At the r²SCAN level, Sr₂Y₄Bi₃O₄Te (#123) shows a cell volume per atom of 24.0 A^3/atom. According to r²SCAN, ZnAl2Si4P2S (R3m) has a cell volume per atom of 20.3 A^3/atom. According to r²SCAN+U, Ga2AlV3O12 (C2/m) has a cell volume per atom of 11.1 A^3/atom. At the r²SCAN level, CaDyTiTaO₄N₂ (#7) shows a cell volume per atom of 11.8 A^3/atom. At the r²SCAN+U level, Cu₂Nb₄O₁₁ (#9) shows a cell volume per atom of 12.3 A^3/atom. At the HSE level, LiZnGaN₂ (#115) shows a cell volume per atom of 10.3 A^3/atom. According to HSEsol, Li2TaNbRh2In2 (P-4m2) has a cell volume per atom of 15.1 A^3/atom. At the r²SCAN level, tin tungstate (SnWO₄) (#198) shows a cell volume per atom of 16.6 A^3/atom. In the lab, SnWO4 (Pnna) shows a volume of 13.65 Å³/atom (diffraction).